Sn$_5$SrTe$_6$ (space group C2/m) by HSE -> formation energy from the elements -0.53 eV/atom
SnPbSeTe (space group P4/nmm), +1.5% biaxial strain in the (001) plane, other dimensions held by r²SCAN+rVV10 (remark: doubtful) -> strain energy per atom 5.480 meV per atom
ZrCaK$_2$Se$_4$ (space group P2/m) by r²SCAN -> formation energy from the elements -1.77 eV/atom
MnCuSrGe$_2$ (space group I-4m2), uniaxial strain ε = +2% along [001] by HSEsol -> magnetization M 0.83 μB/atom
In$_5$Ag$_3$ (space group Pmmm) by PET-MAD-S 1.6 (machine-learned potential) -> minimum optical phonon frequency ω$_{min}$ at the Γ point (imaginary modes negative) 17.85 cm⁻¹
WMnSrO$_6$ (space group P312) by BEEF-vdW -> magnetization M 0.33 μB/atom
ordered Hf$_{0.5}$Ti$_{1.5}$BiP (space group P3m1) by GGA-PBEsol -> N(E) within ~0.2 eV of E$_F$ 0.377 states/eV per atom, shear modulus (VRH average) 66.95 GPa, polycrystalline Young's modulus (Hill) 168.4 GPa, C$_{11}$ 178.5 GPa, C$_{12}$ 76.90 GPa, C$_{13}$ 87.29 GPa
double perovskite RuLa$_2$LiO$_6$, (001) plane strained biaxially by -2.4% by HSE -> maximum spin magnetic moment on a single atom 2.111 Bohr magnetons, 50th-percentile optical transition energy 8.488 eV [expt.: unstrained RuLa2LiO6 (P21/c): ordered moment 2.2 μB (for Ru, give or take 0.2, by neutron diffraction)]
rhombohedral Al$_4$C$_3$, [0001], [11-20] shear strain component = +1.12% by SOGGA -> harmonic mean of the directional hole effective masses 0.730 m_0, strain energy per atom 0.464 meV per atom, shearing stress 1.159 GPa
HfFe4Pd (space group F-43m) by GGA-PBEsol -> C$_{44}$ 114.4 GPa, maximum spin magnetic moment on a single atom 1.935 Bohr magnetons, Poisson's ratio (Hill) 0.271, longitudinal wave speed c$_L$ in a polycrystal 5.389 km/s, transverse elastic wave velocity in the polycrystal 3.019 km/s, Debye temperature derived from elastic moduli 427.3 K
SiC (space group P3m1), uniaxial strain ε = -2% along [1-100] by GFN1-xTB (tight binding) -> harmonic mean of the directional hole effective masses 0.946 m_0, strain energy per atom 5.044 meV per atom, uniaxial stress (tension positive) -7.147 GPa [expt.: unstrained SiC (6H, P63mc): hole mass 1 m_e (single overall value)]
moganite (SiO2) (space group C2/c), +3% shear strain between [010] and [001] by GGA-PBEsol -> strain energy per atom 0.394 meV per atom, shearing stress 0.337 GPa